Simulation summary

PET-MAD-S 1.6 (machine-learned potential) gives Hg2SeTe (space group P3m1, No. 156) a volume of 32.7 Å³ per atom.
PET-OMAD-S (machine-learned potential) predicts that Si4SnGe3 (space group P-43m, No. 215) has a volume of 22.6 Å³ per atom.
PBEsol gives D022 VPt3 (space group I4/mmm) a volume of 14.4 Å³ per atom. Experimentally, VPt3 (I4/mmm) has a volume of 14.36 Å³/atom (diffraction).
PET-OMat-S (machine-learned potential) gives hexagonal lanthanum(III) chloride a volume of 27.3 Å³ per atom.
PBEsol gives Rh (space group Fm-3m) a volume of 13.5 Å³ per atom. When it is measured, the volume is 13.75 Å³/atom (diffraction).
MACE-MPA-0 (machine-learned potential) gives cubic perovskite strontium tin oxide a volume of 13.9 Å³ per atom. Measurements on SrSnO3 (Pnma) find a volume of 13.07 Å³/atom (diffraction).
PBEsol predicts that La2Pd2Pt2Ga3Al3 (space group P-3m1) has a volume of 18.1 Å³ per atom.
LDA gives Ge2SiN4 (space group R3m, No. 160) a volume of 9.1 Å³ per atom.
PET-OMat-S (machine-learned potential) predicts that ZrMoN2 (space group P-6m2, No. 187) has a volume of 11.1 Å³ per atom.
PBEsol predicts that CdHg4ZnSe3Te3 (space group Cm, No. 8) has a volume of 30.5 Å³ per atom.
PBEsol gives RhGe (space group Pnma) a volume of 14.8 Å³ per atom. In experiments on it, the volume is 15.01 Å³/atom (diffraction).
r2SCAN gives Sn3PbS4 (space group Pm-3m) a volume of 25.1 Å³ per atom.
MACE-MPA-0+D3(BJ) (machine-learned potential) gives β-lead monoxide a volume of 19.4 Å³ per atom. Experimentally, it has a volume of 19.22 Å³/atom (diffraction).
PBEsol gives Nb2O5 (space group Pbam) a volume of 17.2 Å³ per atom. Measurements on Nb2O5 (C2/c) find a volume of 11.91 Å³/atom (diffraction).
LDA predicts that In4AsSb3 (space group Amm2, No. 38) has a volume of 32.2 Å³ per atom.
PBEsol gives Ga2AlBN2P2 (space group Pm, No. 6) a volume of 13.4 Å³ per atom.